DFT results

tetragonal Al2LuPt2 (P4/nmm)
functional: r²SCAN+SOC
remark: doubtful
density of states within about 0.2 eV of the Fermi level: 0.425 states/eV per atom

tetragonal OPRuY (P4/nmm), under biaxial strain of -1% in the (001) plane
functional: LDA+SOC
density of states within about 0.2 eV of the Fermi level: 0.297 states/eV per atom

Ag4Cu3Al (I4/mmm), +3.6% uniaxial strain along [001]
functional: r²SCAN+rVV10
density of states within about 0.2 eV of the Fermi level: 0.274 states/eV per atom

tetragonal niobium digermanide (I4/mmm), under biaxial strain of +0.75% in the (001) plane
functional: DFT-PBEsol
density of states within about 0.2 eV of the Fermi level: 0.316 states/eV per atom
mean Fermi velocity: 6.857 10⁵ m/s
energy relative to the unstrained cell: 1.780 meV/atom
mean in-plane stress, positive in tension: 2.535 GPa

PtSn4 (Ccce), +0.75% shear strain between [010] and [001]
functional: DFT-HSE06
density of states within about 0.2 eV of the Fermi level: 0.237 states/eV per atom
energy relative to the unstrained cell: 0.131 meV/atom
shear stress: 0.221 GPa

monoclinic Ni2Pd (P2/m)
functional: TM
density of states within about 0.2 eV of the Fermi level: 1.366 states/eV per atom
spin polarisation near the Fermi level: -77.69 %
largest spin moment on one atom: 0.798 μB

HfTiIr2Co2Ga2 (P-4m2)
functional: DFT-HSE06
density of states within about 0.2 eV of the Fermi level: 0.213 states/eV per atom
spin polarisation near the Fermi level: 99.02 %
largest spin moment on one atom: 1.566 μB

full-Heusler AlCo2Fe, under biaxial strain of +2.4% in the (110) plane
functional: DFT-HSE06
density of states within about 0.2 eV of the Fermi level: 0.365 states/eV per atom
spin polarisation near the Fermi level: -25.05 %
largest spin moment on one atom: 3.175 μB
experimental value: CoFe0.5Al0.5 (Pm-3m): ordered moment 2.68 μB (film, 10 nm, for Fe, 300 K, XMCD sum rules)

NbAlMo6 (P4/mmm), +4.5% biaxial strain in the (001) plane, other dimensions held
functional: rVV10
density of states within about 0.2 eV of the Fermi level: 1.011 states/eV per atom

tetragonal CCoLa2Mg (P4/mmm)
functional: DFT-HSE06
density of states within about 0.2 eV of the Fermi level: 0.509 states/eV per atom
shear modulus (Hill average): 37.38 GPa
Young's modulus (Hill average): 96.83 GPa
elastic constant C11: 145.0 GPa
elastic constant C12: 29.11 GPa
elastic constant C13: 33.18 GPa

UAsS (I4/mmm)
functional: PBEsol+SOC
remark: doubtful
density of states within about 0.2 eV of the Fermi level: 1.304 states/eV per atom
largest spin moment on one atom: 1.421 μB
largest orbital moment on one atom, in size: 1.825 μB
experimental value: UAsS (P4/nmm): ordered moment 1.14 μB (for U, neutron diffraction)

inverse Heusler CoGeMn2
functional: vdW-DF-cx
density of states within about 0.2 eV of the Fermi level: 0.833 states/eV per atom
mean Fermi velocity: 1.251 10⁵ m/s
spin polarisation near the Fermi level: 96.09 %
largest spin moment on one atom: 2.666 μB

rhombohedral CSi8Sn (R3m)
functional: DFT-PBEsol
density of states within about 0.2 eV of the Fermi level: 0.108 states/eV per atom

hexagonal germanium disulfide (P63/mmc)
functional: HSE06+D3(BJ)
density of states within about 0.2 eV of the Fermi level: 0.234 states/eV per atom

tetragonal Mn3W5 (P4/mmm)
functional: DFT-r2SCAN
density of states within about 0.2 eV of the Fermi level: 0.963 states/eV per atom
spin polarisation near the Fermi level: 66.30 %
largest spin moment on one atom: 2.447 μB

orthorhombic AgMoPt (Cmmm)
functional: DFT-r2SCAN
density of states within about 0.2 eV of the Fermi level: 0.715 states/eV per atom
shear modulus (Hill average): 73.36 GPa
Young's modulus (Hill average): 195.6 GPa
Poisson's ratio (Hill average): 0.333
longitudinal speed of sound in a polycrystal: 4.585 km/s
transverse speed of sound in a polycrystal: 2.293 km/s

tetragonal Ga4V5 (I4/mmm), under biaxial strain of +2.25% in the (001) plane
functional: rMS-RPBEl
density of states within about 0.2 eV of the Fermi level: 0.500 states/eV per atom

HfVSeTe3 (Pm)
functional: r²SCAN+SOC
density of states within about 0.2 eV of the Fermi level: 0.358 states/eV per atom
largest spin moment on one atom: 1.783 μB
largest orbital moment on one atom, in size: 0.009 μB

Ag5Sn4 (I4/mmm)
functional: vdW-DF-cx
density of states within about 0.2 eV of the Fermi level: 0.338 states/eV per atom

orthorhombic CLu4O3 (Cmmm)
functional: r²SCAN-L
density of states within about 0.2 eV of the Fermi level: 0.263 states/eV per atom

SrTaSb2 (R-3m)
functional: rVV10
density of states within about 0.2 eV of the Fermi level: 0.725 states/eV per atom
mean Fermi velocity: 3.242 10⁵ m/s

tetragonal Au3Ca2Ga4Ni (P-4m2), (100) plane strained biaxially by +3.6%, remaining dimensions unchanged
functional: DFT (LDA)
density of states within about 0.2 eV of the Fermi level: 0.496 states/eV per atom

orthorhombic AsPbRh2 (Pmc21), in the unit cell of Rh2GeAs
functional: WC
density of states within about 0.2 eV of the Fermi level: 0.241 states/eV per atom

monoclinic Ni7Rh3 (C2/m), (100) plane strained biaxially by +2%, remaining dimensions unchanged
functional: DFT-PBEsol
density of states within about 0.2 eV of the Fermi level: 1.681 states/eV per atom
spin polarisation near the Fermi level: -40.80 %
largest spin moment on one atom: 0.718 μB
energy relative to the unstrained cell: 13.81 meV/atom
mean in-plane stress, positive in tension: 9.756 GPa

orthorhombic Pd2Ru3Ta3 (Pmmm), (100) plane strained biaxially by -2.25%, remaining dimensions unchanged
functional: WC
density of states within about 0.2 eV of the Fermi level: 0.710 states/eV per atom

6R-TaSe2 (R3m), +0.5% uniaxial strain along [11-20]
functional: rVV10
density of states within about 0.2 eV of the Fermi level: 0.667 states/eV per atom
energy relative to the unstrained cell: 0.211 meV/atom
uniaxial stress, positive in tension: 0.612 GPa

Fe3Co3Pd4 (P3m1)
functional: vdW-DF2
density of states within about 0.2 eV of the Fermi level: 1.063 states/eV per atom
spin polarisation near the Fermi level: -54.08 %
largest spin moment on one atom: 2.722 μB

trigonal InScTe2 (P-3m1)
functional: DFT (LDA)
density of states within about 0.2 eV of the Fermi level: 0.183 states/eV per atom
mean Fermi velocity: 5.832 10⁵ m/s

cubic AuCu (Pm-3m)
functional: r²SCAN-L
density of states within about 0.2 eV of the Fermi level: 0.308 states/eV per atom
mean Fermi velocity: 10.68 10⁵ m/s

tetragonal AgCu (P4/mmm)
functional: DFT-r2SCAN
density of states within about 0.2 eV of the Fermi level: 0.280 states/eV per atom
mean Fermi velocity: 10.42 10⁵ m/s

tetragonal Cr2Si2Y (I4/mmm), (001) plane strained biaxially by +2%, remaining dimensions unchanged
functional: TM
density of states within about 0.2 eV of the Fermi level: 0.480 states/eV per atom
largest spin moment on one atom: 2.450 μB
energy relative to the unstrained cell: 10.50 meV/atom
mean in-plane stress, positive in tension: 4.945 GPa

monoclinic ordered Sn2.5Si0.5Pb2 (Cm)
functional: BEEF-vdW
density of states within about 0.2 eV of the Fermi level: 0.163 states/eV per atom